DFT results

BiAlPAs [Cc] / GGA-PBEsol (remark: without LO-TO splitting) / highest optical phonon frequency at Γ 403 1/cm
scheelite-type ScVO$_{4}$, under biaxial strain of +0.75% in the (001) plane / GGA-PBEsol (remark: without LO-TO splitting) / highest optical phonon frequency at Γ 815 1/cm [experiment: unstrained ScVO4 (I41/a): highest zone-centre phonon = 826.1 cm⁻¹ (powder, Raman)]
Y$_{2}$BiO$_{2}$ [I4/mmm], under biaxial strain of +1.2% in the (100) plane / GGA-PBEsol (remark: without LO-TO splitting) / highest optical phonon frequency at Γ 534 1/cm
Br6K2LaRb [R3, rhombohedral], -1% biaxial strain parallel to (0001) / GGA-PBEsol (remark: without LO-TO splitting) / highest optical phonon frequency at Γ 163 1/cm
SrZrPd$_{2}$ [P4/mmm] / AM05 (remark: without LO-TO splitting) / highest optical phonon frequency at Γ 185 1/cm
Rb$_{2}$HgSiSe$_{4}$ [I$\bar{4}$2m], with the lattice vectors of K$_{2}$HgSiSe$_{4}$ / r²SCAN (remark: without LO-TO splitting) / highest optical phonon frequency at Γ 402 1/cm
BaP [C2/m] / PET-OMAD-S (machine-learned potential) (remark: without LO-TO splitting) / highest optical phonon frequency at Γ 412 1/cm
CuSn4 [Ccce], -2% uniaxial strain along [010] / PET-MAD-S 1.6 (machine-learned potential) (remark: doubtful; without LO-TO splitting) / highest optical phonon frequency at Γ 173 1/cm
LaTaAs [P4/nmm] / HSE (remark: without LO-TO splitting) / highest optical phonon frequency at Γ 218 1/cm
CoPdAs [F$\bar{4}$3m], with the lattice vectors of RuPdAs / PET-OMat-S (machine-learned potential) (remark: without LO-TO splitting) / highest optical phonon frequency at Γ 188 1/cm
ZnGaAlS2O2 [C2], -1% biaxial strain in the (001) plane / GGA-PBEsol (remark: without LO-TO splitting) / highest optical phonon frequency at Γ 697 1/cm
TaAu [P4/nmm] / PET-OMAD-S (machine-learned potential) (remark: without LO-TO splitting) / highest optical phonon frequency at Γ 176 1/cm
CaAuB [P$\bar{6}$m2] / GGA-PBEsol (remark: without LO-TO splitting) / highest optical phonon frequency at Γ 406 1/cm
TiNi$_{5}$ [Cmmm] / MACE-MPA-0 (machine-learned potential) (remark: without LO-TO splitting) / highest optical phonon frequency at Γ 256 1/cm
NbAl2 [P6/mmm] / HSE (remark: without LO-TO splitting) / highest optical phonon frequency at Γ 376 1/cm
wurtzite ZnO / rigid-ion Morse (force field) (remark: without LO-TO splitting) / highest optical phonon frequency at Γ 658 1/cm [experiment: highest zone-centre phonon = 551.7 cm⁻¹ (single crystal, 10 K, inelastic neutron scattering)]
Br3CdCl3RbSb [P1], uniaxial [100] strain of +1.6% / r²SCAN (remark: without LO-TO splitting) / highest optical phonon frequency at Γ 226 1/cm
Li$_{5}$CuO$_{4}$ [C2/m] / r²SCAN (remark: without LO-TO splitting) / highest optical phonon frequency at Γ 652 1/cm
Ba$_{2}$BiNbO$_{6}$ [R$\bar{3}$], under biaxial strain of +1% in the (0001) plane / GGA-PBEsol (remark: without LO-TO splitting) / highest optical phonon frequency at Γ 728 1/cm
FrLuSe2 [R-3m], +0.8% biaxial strain in the (10-10) plane / r²SCAN (remark: without LO-TO splitting) / highest optical phonon frequency at Γ 168 1/cm
Mg$_{3}$BN$_{3}$ [P4/mmm], uniaxial [001] strain of +2% / r²SCAN (remark: without LO-TO splitting) / highest optical phonon frequency at Γ 1759 1/cm
ε-InSe [P-6m2], +1.12% shear strain between [1-100] and [0001] / PET-OMAD-S+D3(BJ) (machine-learned potential) (remark: without LO-TO splitting) / highest optical phonon frequency at Γ 229 1/cm [experiment: unstrained InSe (P-6m2): highest zone-centre phonon = 226 cm⁻¹ (Raman scattering)]
TiAu$_{5}$ [Cmmm], at 15 gigapascals / r²SCAN (remark: without LO-TO splitting) / highest optical phonon frequency at Γ 240 1/cm
MnZnP$_{2}$O$_{7}$ [C2] / r²SCAN (remark: without LO-TO splitting) / highest optical phonon frequency at Γ 1107 1/cm
Ti$_{2}$InC [R3m] / r²SCAN (remark: without LO-TO splitting) / highest optical phonon frequency at Γ 633 1/cm
CdZn4S5 [R3m] / PET-OMat-S (machine-learned potential) (remark: without LO-TO splitting) / highest optical phonon frequency at Γ 332 1/cm
hexagonal FeGe [P6/mmm], uniaxial [1$\bar{1}$00] strain of -2.4% / r²SCAN (remark: without LO-TO splitting) / highest optical phonon frequency at Γ 320 1/cm [experiment: unstrained FeGe (cubic B20, P213): highest zone-centre phonon = 290 cm⁻¹ (single crystal, far-infrared reflectivity)]
L12 Cu$_{3}$Al [Pm$\bar{3}$m] / GGA-PBEsol (remark: without LO-TO splitting) / highest optical phonon frequency at Γ 303 1/cm
ordered In$_{0.8}$Al$_{0.2}$Sb$_{0.6}$P$_{0.4}$ [Cm], under biaxial strain of -0.5% in the (001) plane / r²SCAN (remark: without LO-TO splitting) / highest optical phonon frequency at Γ 409 1/cm
NaAuCdSiS2Se2 [P1, #1] / GGA-PBEsol (remark: without LO-TO splitting) / highest optical phonon frequency at Γ 526 1/cm
Ti$_{3}$ReCo$_{2}$ [P4/mmm] / HISS (remark: without LO-TO splitting) / highest optical phonon frequency at Γ 363 1/cm
NaPbSb [F-43m] / GGA-PBEsol (remark: without LO-TO splitting) / highest optical phonon frequency at Γ 139 1/cm